spinel MgRh2O4: theory against experiment

Volume. Calculations give 11.49 Å³/atom with PBE+U, 11.24 Å³/atom with PET-OMat-S+D3(BJ) (machine-learned potential), 11.06 Å³/atom with r2SCAN+U+rVV10, 11.6 Å³/atom with MACE-MPA-0 (machine-learned potential), 11.15 Å³/atom with r²SCAN, 11.15 Å³/atom with PET-MAD-S 1.6 (machine-learned potential), 11.03 Å³/atom with r2SCANh, 11.45 Å³/atom with GGA-PBE, 10.8 Å³/atom with LDA, 11.8 Å³/atom with revPBE, 11 Å³/atom with HSE, 11.6 Å³/atom with CHGNet 0.3.0 (machine-learned potential), 11.07 Å³/atom with GGA-PBEsol and 11.06 Å³/atom with r2SCAN+rVV10. Measurements give 11.08 Å³/atom (diffraction).

Lattice constant a. Calculations give 8.622 Å with GGA-PBE, 8.524 Å with GGA-PBEsol and 8.551 Å with r²SCAN. Measurements give 8.53 Å (powder), 8.5 Å (spinel, polycrystal) and 8.527 Å (spinel).